Calculated properties

Q: What does r²SCANh give for Ta substituting for Sn in SrSnF6 (space group P312) (1 in 6)?
A: The calculated largest spacing between adjacent energy levels near the Fermi level is 6.718 eV, the calculated HOMO-LUMO gap is 1.004 eV, the total spin magnetic moment of the cell is 1 μB and the largest local spin magnetic moment μ_spin is 0.523 μB.

Task: estimate the HSE result for a substitutional Cd impurity at the In site (Cd_In) in In2P2Sr (space group R-3m, #166) (1 out of 14).
Answer: calculated largest spacing between adjacent energy levels near the Fermi level 0.699 eV and calculated HOMO-LUMO gap 0.000 eV

Q: What does sX-LDA give for a neutral missing In atom (V_In) (site 2 of 6) in Al2As3In6P5 (space group P1, #1) (32 atoms per supercell)?
A: The calculated largest spacing between adjacent energy levels near the Fermi level is 0.494 eV and the calculated HOMO-LUMO gap is 0.000 eV.

Task: estimate the HSE result for AuB48Si15 (space group Cm, #8).
Answer: calculated largest spacing between adjacent energy levels near the Fermi level 1.433 eV and calculated HOMO-LUMO gap 0.000 eV

Q: What does HSE06+D3(BJ) give for a substitutional Pb impurity at the Ga site (Pb_Ga) in hexagonal GaS (doped with 6.25% lead) (remark: doubtful: the cell isn't fully relaxed)?
A: The calculated largest spacing between adjacent energy levels near the Fermi level is 1.132 eV and the calculated HOMO-LUMO gap is 0.000 eV.
Experimentally, undoped GaS (P63/mmc) has a band gap of 2.5 eV.

Task: estimate the LDA result for AlAsIn4P4 (space group I-4m2, #119).
Answer: calculated largest spacing between adjacent energy levels near the Fermi level 0.486 eV and calculated HOMO-LUMO gap 0.486 eV

Q: What does HSE give for Nb2O8ScY (space group C2, #5)?
A: The calculated largest spacing between adjacent energy levels near the Fermi level is 4.986 eV and the calculated HOMO-LUMO gap is 4.986 eV.

Q: What does GGA-PBEsol give for a substitutional Na impurity at the Ba site (Na_Ba) in BBaF2GaO3 (space group P63/m, #176) (1 out of 6)?
A: The calculated largest spacing between adjacent energy levels near the Fermi level is 5.104 eV and the calculated HOMO-LUMO gap is 0.000 eV.

Task: estimate the rVV10 result for HfS6Zr2 (space group R-3, #148).
Answer: calculated largest spacing between adjacent energy levels near the Fermi level 0.857 eV and calculated HOMO-LUMO gap 0.857 eV

Task: estimate the HSE result for ordered AgTe0.5S0.5 (space group P1, #1).
Answer: calculated largest spacing between adjacent energy levels near the Fermi level 1.054 eV and calculated HOMO-LUMO gap 1.054 eV

Q: What does HSE give for a substitutional Mo impurity at the As site (Mo_As) in AgAsCaO4 (space group Cmcm, #63) (1 out of 4)?
A: The calculated largest spacing between adjacent energy levels near the Fermi level is 2.078 eV, the calculated HOMO-LUMO gap is 0.568 eV, the total spin magnetic moment of the cell is 1 μB and the largest local spin magnetic moment μ_spin is 0.712 μB.

Q: What does HSE give for neutral interstitial Ba (Ba_i) in AsBaCu (space group P213, #198) (24 atoms per supercell)?
A: The calculated largest spacing between adjacent energy levels near the Fermi level is 0.761 eV and the calculated HOMO-LUMO gap is 0.000 eV.

Q: What does GGA-PBEsol give for spinel CdS4Sc2?
A: The calculated largest spacing between adjacent energy levels near the Fermi level is 0.788 eV and the calculated HOMO-LUMO gap is 0.788 eV.
Experiment gives it a band gap of 2.3 eV (spinel).

Task: estimate the LDA result for a substitutional Sb impurity at the S site (Sb_S) (next to 6 Sr) in PbS5Sr4 (space group I4/mmm, #139) (1 out of 25).
Answer: calculated largest spacing between adjacent energy levels near the Fermi level 1.007 eV and calculated HOMO-LUMO gap 0.000 eV

Q: What does HSE give for a substitutional Ge impurity at the N site (Ge_N) in CN2Zn (space group C2, #5) (1 out of 16)?
A: The calculated largest spacing between adjacent energy levels near the Fermi level is 1.578 eV, the calculated HOMO-LUMO gap is 1.307 eV, the total spin magnetic moment of the cell is 1 μB and the largest local spin magnetic moment μ_spin is 0.119 μB.
When undoped CN2Zn (I-42d) is measured, the band gap is 4.32 eV (indirect gap).

Task: estimate the HSE result for a substitutional Cd impurity at the Bi site (Cd_Bi) in BiS4ScTl2 (space group P2/m, #10) (1 out of 4).
Answer: calculated largest spacing between adjacent energy levels near the Fermi level 1.107 eV and calculated HOMO-LUMO gap 0.000 eV

Q: What does HSE give for a substitutional vanadium impurity at the Ge site in orthorhombic GeMgN2 (1 out of 8)?
A: The calculated largest spacing between adjacent energy levels near the Fermi level is 2.757 eV, the calculated HOMO-LUMO gap is 2.757 eV, the total spin magnetic moment of the cell is 1 μB and the largest local spin magnetic moment μ_spin is 0.821 μB.
In experiments on GeMgN2 (Pna21), the band gap is 4.28 eV (film, optical transmittance).

Q: What does HSE give for a substitutional Se impurity at the As site (Se_As) (site 2 of 4) in AlAs2In2Sb (space group Cm, #8) (doped with 12.5% selenium)?
A: The calculated largest spacing between adjacent energy levels near the Fermi level is 0.240 eV and the calculated HOMO-LUMO gap is 0.000 eV.

Q: What does evGW0@r²SCAN give for a substitutional Bi impurity at the As site (Bi_As) (site 2 of 3) in Al2As5Ga4P (space group R3, #146) (1 out of 20)?
A: The calculated largest spacing between adjacent energy levels near the Fermi level is 1.658 eV and the calculated HOMO-LUMO gap is 1.658 eV.

Q: What does HISS give for a neutral Se vacancy (site 3 of 6) in In7GaTe2Se6 (space group Pm) (32-atom cell)?
A: The calculated largest spacing between adjacent energy levels near the Fermi level is 0.918 eV and the calculated HOMO-LUMO gap is 0.918 eV.

Q: What does HSE give for neutral W on the S site (W_S) in SSeW (space group P-6m2, #187) (24 atoms per supercell)?
A: The calculated largest spacing between adjacent energy levels near the Fermi level is 0.702 eV, the calculated HOMO-LUMO gap is 0.702 eV, the total spin magnetic moment of the cell is 2 μB and the largest local spin magnetic moment μ_spin is 1.842 μB.
Measurements on SSeW (P3m1) find an optical gap of 1.84 eV (film, 1 layer, photoluminescence band centre).

Q: What does HSE give for a substitutional Bi impurity at the Ge site (Bi_Ge) in CdGeO4Sn (space group Pmc21, #26) (1 out of 4)?
A: The calculated largest spacing between adjacent energy levels near the Fermi level is 1.077 eV and the calculated HOMO-LUMO gap is 0.000 eV.

Q: What does HSE give for Y substituting for Yb in Yb2ZnS2Te2O14 (space group P-1) (1 in 4) (remark: doubtful; 4f levels left out)?
A: The calculated largest spacing between adjacent energy levels near the Fermi level is 5.889 eV.

Task: estimate the AM05 result for a substitutional Br impurity at the O site (Br_O) (next to 1 Fe) in FeK2NaO3 (space group Cmme, #67) (1 out of 12).
Answer: calculated largest spacing between adjacent energy levels near the Fermi level 0.697 eV and calculated HOMO-LUMO gap 0.697 eV